Computed values

Task: estimate the PBE0 result for the lithium gallium sulfide LiGaS2 in #156.
Answer: calculated E_g 2.37 eV
In the lab, LiGaS2 (orthorhombic Pna21) shows a band gap of 4.15 eV (single crystal, optical absorption).

Q: What does GGA-PBE give for rock-salt NbC in #225?
A: The bulk modulus is 304 GPa.
As measured, it has a bulk modulus of 307 GPa (initial value from lattice parameter compression, shock-based marker pressure scale, high-pressure X-ray diffraction).